- MgZnO2 (space group R-3m): HSE06@PBE calculated direct gap E_g,dir 4.539 eV [measured: MgZnO2 (alloy, P63mc): band gap = 4.5 eV (film)]
- monoclinic Cd2MgZnS3Te (space group Pm), point defect Tl_{Cd} (next to 3 S and 1 Te), 1/8 substitution: r2SCAN lattice constant a 6.810 Å, cell length b 4.211 Å, c lattice constant 7.218 Å, average bond length at the dopant site (4 nearest neighbors) 2.817 Å, relative change in volume per atom 1.613 %
- monoclinic HfTiNb2O8 (space group Cm): PBE cell volume per atom 13 A^3/atom
- trigonal Li2SnN2 (space group P-3m1), (11-20) facet, 6.5 Å thick film: PET-MAD-S 1.6 (machine-learned potential) surface energy per unit area 1.5 J m-2
- GeSi2N4 (space group Cc), neutral Ge vacancy, 28-atom cell, from the pure elements: LDA (remark: doubtful: it includes the strain energy of another functional's geometry) defect formation enthalpy ΔH_f 9.1 eV
- monoclinic Si4Ge2CSn (space group Pm): optB86b-vdW (remark: doubtful: it includes the strain energy of another functional's geometry) E_mix (ref. Si4Ge3Sn and Si4C3Sn, both Pm) 18.08 meV per atom
- TiC, (001) film, about 11 Å thick, with V for the outermost Ti: PBE near-Fermi-level density of states (DOS, window half-width ≈ 0.2 eV) 0.300 states/eV per atom
- tetragonal Hf2PtCu (space group P4/mmm): PBE formation enthalpy -0.6 eV atom⁻¹